Computed values

Q: What does HSE give for Pt2In3 [No. 12]?
A: The computed bandgap is 0.00 eV.

Task: estimate the r²SCAN result for Rb2NiBr5 [No. 107].
Answer: formation energy -1.36 eV/atom

Task: estimate the GGA-PBEsol result for Ta3NbC5 [No. 8].
Answer: electronic density of states near the Fermi level (within about 0.4 eV) 0.382 states/eV per atom and ΔH_mix relative to Ta4C5 (I4/m) and Nb4C5 (I4/m) 0.081 meV/atom

Task: estimate the HSE result for the (100) surface of Rb2PtTe2 [Immm] (10.0 Å film).
Answer: computed bandgap 0.00 eV

Task: estimate the vdW-DF result for Sc3HfCu2 (110) [No. 123] (6.8 Å thick) (remark: doubtful: it includes the strain energy of another functional's geometry).
Answer: surface energy per unit area 1.46 J/m2

Task: estimate the LDA result for Ti-site La (La_Ti) in C11b Ti2Pd (doped with 25% lanthanum).
Answer: electronic density of states near the Fermi level (within about 0.4 eV) 1.109 states/eV per atom

Q: What does r²SCAN give for Mg4Cd4S4Te3Se [No. 139]?
A: The electronic density of states near the Fermi level (within about 0.4 eV) is 0.107 states/eV per atom.

Q: What does GGA-PBEsol give for Sn-site Ga (Ga_Sn) in TaFe2Sn [No. 225] (substituted fraction x = 1/8) (remark: not the ground state)?
A: The electronic density of states near the Fermi level (within about 0.4 eV) is 0.642 states/eV per atom, the spin polarization near the Fermi level is 57.36 %, the total magnetization of the cell is 7.05 Bohr magnetons and the maximum site-projected spin moment is 0.805 Bohr magnetons.

Task: estimate the r²SCAN result for Sc6Sb3AsSe2 (010) [No. 12] (11.8 Å thick).
Answer: computed bandgap 0.00 eV

Q: What does HISS give for Ge5Si3C2 (010) [No. 44] (3.6 Å thick)?
A: The computed bandgap is 0.00 eV.

Task: estimate the PBEsol+D3(BJ) result for Mg8PSe7 [No. 74] (middle impurity pair) (remark: doubtful: it includes the strain energy of another functional's geometry).
Answer: pair interaction energy E_int (negative values indicate attraction) -0.048 eV

Task: estimate the GGA-PBEsol result for Nb-site Ag (Ag_Nb) (site 3 of 3) in BaNb7O9 [No. 123] (doped with 7.14% silver).
Answer: electronic density of states near the Fermi level (within about 0.4 eV) 0.325 states/eV per atom

Task: estimate the HISS result for a two-dimensional crystal of SrTl2O2 [No. 166] (1 layer thick).
Answer: E_vac − E_VBM 5.94 eV

Task: estimate the N12 result for N-site C (C_N) in HfZr2N [No. 166] (substituted fraction x = 1/7).
Answer: electronic density of states near the Fermi level (within about 0.4 eV) 0.944 states/eV per atom

Q: What does HSE give for Cd2ZnS2Te (010) [No. 44] (6.3 Å thick)?
A: The surface energy per unit area is 0.37 J/m2.

Q: What does r²SCAN give for the (110) surface of Ti2V2GaS8 [Imm2] (9.7 Å film)?
A: The surface energy per unit area is 0.37 J/m2.

Q: What does r²SCAN give for O-site P (P_O) in LuSb2O4Cl [No. 123] (substituted fraction x = 1/16) (remark: doubtful: the cells may differ in a second way, such as a distortion that only some of them made, so their differences needn't come from the stated change)?
A: The average of the 4 shortest interatomic distances from the doping site is 2.695 Å and the change in average atomic volume is 13.61 %.

Task: estimate the r²SCAN result for Zr2Ti3Si4 (010) [No. 14] (13.5 Å thick).
Answer: electronic density of states near the Fermi level (within about 0.2 eV) 0.685 states/eV per atom

Task: estimate the GGA-PBEsol result for a neutral vacancy on the Mo sublattice (V_Mo) in MoPt9Cu2 [No. 123] (48-atom supercell, elemental reference states).
Answer: defect formation enthalpy ΔHf 1.59 eV

Task: estimate the MS1 result for Na-site Cd (Cd_Na) (site 1 of 2) in sodium tetrathiotantalate [No. 121] (substituted fraction x = 1/15).
Answer: total magnetization of the cell 1 Bohr magnetons and maximum site-projected spin moment 0.142 Bohr magnetons

Task: estimate the r2SCAN+rVV10 result for Mo2Cr3C2 [C2/m].
Answer: computed bandgap 0.00 eV

Q: What does HISS give for the (10-10) surface of Ti3Cu4Si2 [P-62m] (10.5 Å film)?
A: The electronic density of states near the Fermi level (within about 0.2 eV) is 0.350 states/eV per atom.

Q: What does r²SCAN give for a two-dimensional crystal of tin diiodide [No. 12] (2 layers thick)?
A: The E_vac − E_VBM is 5.96 eV.
When SnI2 (C2/m) is measured, the ionisation energy is 5.64 eV (film, UPS).

Q: What does HSE give for a neutral Zr vacancy in a sheet of HfZrS2Te2 (36-atom cell) (remark: doubtful)?
A: The CBM depth below vacuum is 5.61 eV.